DFT results

## CdS (space group Cmmm)
r²SCAN results
calculated band gap: 0.5 eV
measured: CdS (phase not stated): band gap 2.4 eV (bulk macrocrystals)

## Cs2InCr2HfSe8 (space group C2/m)
r²SCAN results
calculated band gap: 0.0 eV

## orthorhombic Al2 In3 P5 (space group #44)
HSE06 results
calculated band gap: 2.3 eV
measured: Al2 In3 P5 (alloy, P63mc): band gap 2.23 eV (nanostructure, 300 K, photoluminescence)

## K2BiInS4 (space group P2/c), start: r²SCAN
GW (G0W0 from r2SCAN) results
calculated band gap: 3.0 eV

## monoclinic Ga1 In1 O13 Sn4 Zr1 (space group #12)
HSE06 results
calculated band gap: 3.4 eV

## triclinic As2 In6 S1 Se5 (space group #1)
HSE06 results
calculated band gap: 1.4 eV

## monoclinic Cu3 Mg2 O6 V1 (space group #12)
HSE06 results
calculated band gap: 1.0 eV

## Ca7Ag24BeF48 (space group Cm)
HSE06 results
calculated band gap: 0.3 eV

## monoclinic Ag1 Au1 Se1 (space group #11)
HSE06 results
calculated band gap: 0.2 eV

## triclinic Al7 Cu12 Ga5 S24 (space group #1)
HSE06 results
calculated band gap: 2.8 eV

## In2Te2Se (space group Imm2)
r2SCAN+rVV10 results
calculated band gap: 1.1 eV

## tetragonal C1 N2 Zn1 (space group #122)
HSE06 results
calculated band gap: 4.8 eV
measured: band gap 4.32 eV (indirect gap)

## cubic Mg12 Tc1 Te16 Zn3 (space group #217)
r2SCANh results
calculated band gap: 2.5 eV

## tetragonal Hg1 Se2 Ta14 Te2 (space group #115)
r2SCAN+rVV10 results
calculated band gap: 0.0 eV

## Cs3TiS3 (space group P-1)
HSE06 results
calculated band gap: 1.3 eV

## Cs2PdAu2 (space group Cmcm)
r2SCAN+rVV10 results
calculated band gap: 0.0 eV